First-principles data

Fr2CuAgS3O (Cm, no. 8)
functional: DFT-r2SCAN
formation energy: -0.66 eV/atom

AlB2-type ScB2 (P6/mmm), +3% uniaxial strain along [0001], other dimensions held
functional: DFT-r2SCAN
density of states within about 0.2 eV of the Fermi level: 0.301 states/eV per atom
mean Fermi velocity: 6.188 10⁵ m/s
energy relative to the unstrained cell: 10.87 meV/atom
uniaxial stress, positive in tension: 11.12 GPa

InGaSb2 (P-4m2)
functional: DFT-r2SCAN
lattice constant a: 4.479 Å
lattice constant c: 12.75 Å
density: 5.559 g/cm³
mean distance to the nearest neighbour: 2.732 Å

Rh3Pt6Zn2Cd (C2/m, no. 12)
functional: DFT-PBEsol
bulk modulus: 242 GPa

Cd2HgMgS4 (Pmm2, no. 25)
functional: DFT-HSE06
volume: 24.9 Å³/atom

laitakarite (Bi4Se3) (R-3m, no. 166)
functional: r2SCAN+D3(BJ)
volume: 30.6 Å³/atom
experiment: volume 30.08 Å³/atom (diffraction)

RbKAuSb (P21/m, no. 11)
functional: DFT-r2SCAN
remark: doubtful
mean electronic relative permittivity: 6.584
long-wavelength refractive index (mean over directions): 2.566

ScRhAu2 (P4/mmm), +3% uniaxial strain along [110]
functional: MS2
volume: 16.4 Å³/atom

Mg2PtO4 (Cmmm, no. 65)
functional: DFT-r2SCAN
volume: 11.0 Å³/atom

TiRh2 (P63/mmc)
functional: DFT-HSE06
density of states within about 0.2 eV of the Fermi level: 0.432 states/eV per atom

Ca2ZnO3 (Cc, no. 9)
functional: DFT-PBEsol
remark: without LO-TO splitting
highest zone-center phonon: 504 cm-1

Sr2CaPbTe4 (P2/m, no. 10), under uniaxial strain of +0.5% in the [001] direction
functional: DFT (LDA)
energy relative to the unstrained cell: 0.125 meV/atom
uniaxial stress, positive in tension: 0.238 GPa